Compound; Space group; Functional; Volume per atom [Å³/atom]; experiment
SrMnCl4; I4_1/a; r2SCAN+U+rVV10; 26; -
LuPaPt2; Amm2; r2SCAN; 21; -
CaCoO3; Pnma; r2SCAN; 10; -
LuSiO2N; P2_1; r2SCAN; 12; -
Ag3B5O9; P2_12_12_1; r2SCAN; 10; volume 10.33 Å³/atom (293 K, diffraction)
CsLi2Sb; Pmmn; PBE; 32; -
Sc3Ni2Al4; P-6; r2SCAN; 17; -
RbBiF6; P4_3; r2SCAN; 18; RbBiF6 (R-3): volume 16.93 Å³/atom (diffraction)
Li3AsF6; C2/m; r2SCAN; 12; -
KCu2F6; I4_1/amd; r2SCAN; 14; -
GeF4; I-43m; r2SCAN+D4; 15; volume 16.50 Å³/atom (diffraction)
Li7Nb7O8S6; P3; r2SCAN; 13; -
TlCuHfS3; Cmcm; r2SCAN; 21; -
RuMoCl6; R3; r2SCAN+U; 25; -
SrSiH2; P21/m; r2SCAN+rVV10; 15; -
KMn4P3; P4/mmm; r2SCAN+rVV10; 19; -